First-principles data

compound  space group  system  method  remark  result  experiment
cubic nickel disilicide  No. 225  ε_[001] = -2.4%, uniaxial  MACE-MPA-0 (machine-learned potential)  -  lowest zone-center optical phonon frequency (negative if imaginary) 261.5 cm-1  -
orthorhombic ordered Nb$_{0.75}$Ta$_{0.25}$O$_{2}$  No. 21  at p = 8 GPa  r2SCAN  -  longest O–neighbour distance in the first coordination sphere 2.196 Å; dilatation ΔV/V -4.327 %  -
CuO  P42/mmc  +2% uniaxial strain along [110]  PBE  without LO-TO splitting  highest optical phonon frequency at Γ 517 cm-1  unstrained CuO (monoclinic tenorite, C2/c): highest zone-centre phonon 633.5 cm⁻¹ (powder, in situ Raman)
RuCo5Cu  P-6m2  +2.4% shear strain between [0001] and [1-100]  PBE  -  magnetic moment per atom 1.05 μB/atom  -
rhombohedral mercury platinum oxide HgPtO$_{2}$  No. 166  -  PBE  -  atomic volume 15.5 A^3/atom  -
antifluorite Mg2Sn  Fm-3m  on the lattice of Mg2Pb  PBEsol  -  polycrystalline longitudinal sound velocity 4.527 km/s; polycrystalline transverse sound velocity 2.725 km/s; elastic Debye temperature θ$_{D}$ 300.7 K  unstrained Mg2Sn (Fm-3m): Debye temperature 240 K
hexagonal titanium vanadium carbide TiV$_{4}$C$_{3}$  No. 194  at p = 5 GPa  r2SCAN  -  atomic volume 10.5 A^3/atom  -
Sb$_{2}$TaNbTe$_{8}$  -  2D sheet  PBE  -  electronic DOS in a window of about ±0.2 eV centered on the Fermi energy 0.579 states/eV per atom  -
trigonal PtOTe  No. 156  -  PBE  -  calculated bandgap energy 0.00 eV  -
trigonal ordered Sn$_{0.3125}$Ge$_{0.6875}$  No. 156  at p = 2 GPa  PBEsol  -  calculated bandgap energy 0.00 eV  -
orthorhombic Ga$_{4}$NAs$_{2}$Sb  No. 25  -  r2SCAN  -  E$_{f}$ -0.16 eV/atom  -
monoclinic cobalt nickel boride Co$_{2}$Ni$_{2}$B$_{3}$  No. 15  -  PBE  -  atomic volume 8.4 A^3/atom  -
HfSnO4  P-4m2  at 20 GPa  GW (G₀W₀@PBE)  -  calculated bandgap energy 3.51 eV  -
CuAu-type Ga$_{0.5}$In$_{0.5}$P  -  -  PET-OMat-S (machine-learned potential)  -  atomic volume 23.6 A^3/atom  -
trigonal Se  P3221  -0.75% uniaxial strain along [11-20]  revPBE+D3  -  electron effective mass 0.12 m0  -
cubic LaSnAlTiO$_{6}$  No. 216  -  PBE  -  lowest zone-center optical phonon frequency (negative if imaginary) -146.5 cm-1  -